First-principles data

Calculations on Tl<sub>2</sub>AlF<sub>6</sub> [C2/m] with SevenNet-0 (machine-learned potential) (remark: doubtful: it relaxed to a cell whose proportions differ from the given one's by over 8%) yield a bulk modulus of 16 GPa. With MS2, we obtain for Cs<sub>2</sub>SiH<sub>6</sub> [Fm-3m] (+2% uniaxial strain along [001]) an E<sub>strained</sub> − E<sub>unstrained</sub> of 0.172 meV per atom and a longitudinal stress in uniaxial tension (+) or compression (−) of 0.436 GPa. Calculations on Sr<sub>4</sub>IrAg<sub>3</sub> [R-3m] with PET-OMat-S (machine-learned potential) yield a lowest optical phonon frequency at Γ (imaginary shown as negative) of 45.56 cm-1. As measured, WP (Pnma) has a volume of 14.39 Å³/atom (diffraction). Calculations on MnP-type WP [Pnma] with PET-OMAD-S (machine-learned potential) yield a volume of 14 Å3/atom. Calculations on Pb<sub>3</sub>Sn<sub>3</sub>S<sub>4</sub>Se<sub>2</sub> [P3m1] with MACE-MPA-0 (machine-learned potential) yield a stiffness matrix element C44 of 21.18 GPa, a Poisson's ratio ν<sub>H</sub> in the Hill approximation of 0.338, an isotropic aggregate V<sub>P</sub> of 3.323 km/s, an isotropic aggregate V<sub>S</sub> of 1.643 km/s and a θ<sub>D</sub> from elastic constants of 182.9 K. Calculations on CaHOBr [P6<sub>3</sub>mc] with optB88-vdW yield a calculated electronic band gap of 4.6 eV. With r²SCAN, we obtain for Hf<sub>3</sub>V<sub>4</sub>N<sub>7</sub> [C2/m] a mean distance between the vanadium site and the 6 closest atoms of 2.179 Å. With AM05, we obtain for Sn<sub>2</sub>Si<sub>4</sub>C<sub>3</sub>Ge<sub>3</sub> [Pmm2] (-2% biaxial strain in the (010) plane) a calculated electronic band gap of 0.0 eV. With PET-MAD-S 1.6 (machine-learned potential), we obtain for MgHf<sub>3</sub>C [Pm-3m] a bulk modulus of 121 GPa. With PBEsol, we obtain for Co<sub>5</sub>B<sub>2</sub> [C2/c] a lowest optical phonon frequency at Γ (imaginary shown as negative) of 109.5 cm-1. With HSE06, we obtain for CsTl<sub>2</sub>OCl [P4/mbm] a density of states within about 0.4 eV of the Fermi energy of 0.070 states/eV per atom. With G0W0+BSE, we obtain for Mg<sub>2</sub>ScSbN<sub>4</sub> [Pmn2<sub>1</sub>] a 589 nm refractive index with excitonic contributions included of 2.432. Calculations on Ba<sub>3</sub>Ge<sub>2</sub>Si<sub>2</sub> [Immm] (+1.5% biaxial strain in the (001) plane) with PBEsol yield a calculated electronic band gap of 0.0 eV. With HSE06, we obtain for Cs<sub>2</sub>MnF<sub>6</sub> [P-3m1] (-1% biaxial strain in the (0001) plane) a calculated electronic band gap of 5.4 eV. With PET-OMAD-S (machine-learned potential), we obtain for SrAsP2 [P-1] a formation energy from the elements of -0.6 eV per atom. Calculations on FeB<sub>2</sub> [P6/mmm] with PBEsol+SOC yield a magnetic moment per atom of 0.2 μ_B/atom. With r2SCAN+SOC, we obtain for Nb<sub>2</sub>Ti<sub>3</sub>V<sub>4</sub> [P-3m1] (-1% biaxial strain in the (0001) plane) a density of states within about 0.2 eV of the Fermi energy of 1.245 states/eV per atom, an E<sub>strained</sub> − E<sub>unstrained</sub> of 1.467 meV per atom and an average in-plane stress (σ<sub>xx</sub> + σ<sub>yy</sub>)/2 (tensile > 0) of -1.544 GPa. Calculations on ordered Hf<sub>0.25</sub>Ti<sub>0.75</sub>O<sub>2</sub> [Immm] (-0.8% uniaxial strain along [100]) with GFN1-xTB (tight binding) yield a volume of 10 Å3/atom. Calculations on AgCd<sub>2</sub>GaTe<sub>4</sub> [Pm] with r²SCAN yield a mean distance between the tellurium site and the 4 closest atoms of 2.791 Å. Calculations on β-B2O3 [Cmc21] with PBEsol (remark: without LO-TO splitting) yield a top zone-centre optical mode of 1246 cm-1. Calculations on Lu2C [P-3m1] with PET-OMat-S (machine-learned potential) yield a VRH shear modulus G of 28.98 GPa, an E<sub>Hill</sub> of 74.85 GPa, a stiffness matrix element C11 of 156.6 GPa, a stiffness matrix element C12 of 41.99 GPa, a stiffness matrix element C13 of 10.65 GPa and a stiffness matrix element C33 of 112.8 GPa. Calculations on Cr<sub>3</sub>Hf<sub>2</sub>Ta<sub>3</sub>C<sub>8</sub> [P2/m] (+4.5% uniaxial strain along [001], other dimensions held) with PBEsol (remark: doubtful) yield a density of states within about 0.4 eV of the Fermi energy of 0.504 states/eV per atom, a spin polarisation of the electronic states near the Fermi level of 33.71 % and an E<sub>strained</sub> − E<sub>unstrained</sub> of 32.17 meV per atom. Calculations on Ta2Co2SiGe [Pm] with MACE-MPA-0 (machine-learned potential) (remark: without LO-TO splitting) yield a top zone-centre optical mode of 331 cm-1. Calculations on RhCo<sub>3</sub>Ni<sub>2</sub>Cu<sub>6</sub> [I4/mmm] with MACE-MPA-0 (machine-learned potential) yield a volume of 12 Å3/atom.